Simulation summary

* Hf2CSe MAX phase: hybrid DFT (HSE06) calculated band gap 0.00 eV
* Sr3STe2 in #164: DFT (r2SCAN) volume 34.1 Å³/atom
* Zn6GeO8 in Fm-3m: MACE-MPA-0 (machine-learned potential) Poisson's ratio (Hill average) 0.341, longitudinal speed of sound in a polycrystal 6.014 km/s, transverse speed of sound in a polycrystal 2.954 km/s, elastic Debye temperature 447.5 K
* Ti2In in #63: PET-OMat-S (machine-learned potential) (remark: without LO-TO splitting) highest zone-center phonon 254 cm-1
* NbPt2Ni in #119: N12 volume 14.4 Å³/atom
* Ce6IrO12 in #148: SevenNet-0 (machine-learned potential) shear modulus (Hill average) 52.57 GPa, Young's modulus (Hill average) 140.0 GPa, elastic constant C11 207.3 GPa, elastic constant C12 114.3 GPa, elastic constant C13 100.0 GPa, elastic constant C33 203.7 GPa
* magnesium orthosilicate (Mg2SiO4) in #36, pressurized to 5 GPa: DFT (r2SCAN) static dielectric constant 13.5 [observed: Mg2SiO4 (forsterite, orthorhombic, Pnma) at ambient pressure: static permittivity 6.2]
* GaAl2P3 in #71: hybrid DFT (HSE06) calculated band gap 0.00 eV
* WRuPtNi in #119: r²SCAN+rVV10 density of states within about 0.2 eV of the Fermi level 0.844 states/eV per atom, mean Fermi velocity 3.324 10⁵ m/s
* IrNi5 in #65, -1.5% equibiaxial strain in (010): hybrid DFT (HSE06) (remark: doubtful: the cell isn't fully relaxed) volume 11.7 Å³/atom
* Ga3AlAs2N2 in #156: hybrid DFT (HSE06) density of states within about 0.2 eV of the Fermi level 0.050 states/eV per atom
* ZnSnF6 in P312: DFT (PBEsol) electron effective mass 0.49 m_e
* NaKO in #160: MACE-MPA-0 (machine-learned potential) shear modulus (Hill average) 16.05 GPa, Young's modulus (Hill average) 40.74 GPa, elastic constant C11 59.73 GPa, elastic constant C12 18.77 GPa, elastic constant C13 19.38 GPa, elastic constant C33 36.86 GPa
* Y4Ga2Al in #166: SevenNet-0 (machine-learned potential) (remark: without LO-TO splitting) highest zone-center phonon 207 cm-1
* Y4CuIr3 in #229: DFT (PBEsol) volume 19.5 Å³/atom
* Al2Ru in #47: DFT (PBEsol) resistivity times mean free path, ρλ (along c) 43.97 10⁻¹⁶ Ω m²
* InGa5NP4As in #146: hybrid DFT (HSE06) hole mass (harmonic mean over directions) 0.267 m_e, energy of mixing from In6NP4As and Ga6NP4As in the R3 structure 2.814 meV/atom
* MgTaCo2 in #123, -0.8% equibiaxial strain in (001): DFT (PBEsol) density of states within about 0.2 eV of the Fermi level 0.768 states/eV per atom, mean Fermi velocity 2.770 10⁵ m/s, spin polarisation near the Fermi level 11.64 %, largest spin moment on one atom 0.320 μB, energy relative to the unstrained cell 1.684 meV/atom, mean in-plane stress, positive in tension -2.467 GPa
* RbK4CuO2S in #123: hybrid DFT (HSE06) (remark: without LO-TO splitting) highest zone-center phonon 635 cm-1
* Ti4PdInC2 in P-6m2: PET-OMAD-S (machine-learned potential) shear modulus (Hill average) 70.96 GPa, Young's modulus (Hill average) 183.4 GPa, elastic constant C11 268.4 GPa, elastic constant C12 87.41 GPa, elastic constant C13 86.27 GPa, elastic constant C33 266.4 GPa
* InP in I4/m: hybrid DFT (HSE06) calculated band gap 0.00 eV [observed: InP (sphalerite, F-43m): band gap 1.35 eV (at Γ)]
* Y2TeSe3 in #115: vdW-DF-cx formation energy -1.55 eV/atom
* MgCd2SeTe2 in #8, pressurized to 2 GPa: r²SCAN-L volume 31.1 Å³/atom
* HgPb3S3Se in #160: WC calculated smallest direct gap 0.538 eV
* Ag2Pd2AuSn in P1: rev-vdW-DF2 formation energy -0.22 eV/atom
* In2Sb2S3Se3 in #160: DSH calculated smallest direct gap 1.460 eV
* B5N3P2 in Imm2: hybrid DFT (HSE06) calculated band gap 0.99 eV
* Ti4N in #221: LAK volume 14.9 Å³/atom
* hafnium(IV) nitride (Hf3N4) in #12: MACE-MPA-0 (machine-learned potential) volume 13.1 Å³/atom [observed: Hf3N4 (I-43d): volume 10.75 Å³/atom (diffraction)]
* Ag3InCu2Sn2 in #38: DFT (r2SCAN) calculated band gap 0.00 eV
* ZrScAg8 in #83: OFR2 formation energy -0.14 eV/atom
* Sc3In3Ga2N8 in #10, biaxially strained by +2.4% in the (010) plane, cell otherwise fixed: DFT (r2SCAN) mean distance to the nearest neighbour 2.233 Å, shortest distance from Sc to its first shell of neighbours 2.230 Å, longest distance from Sc to its first shell of neighbours 2.341 Å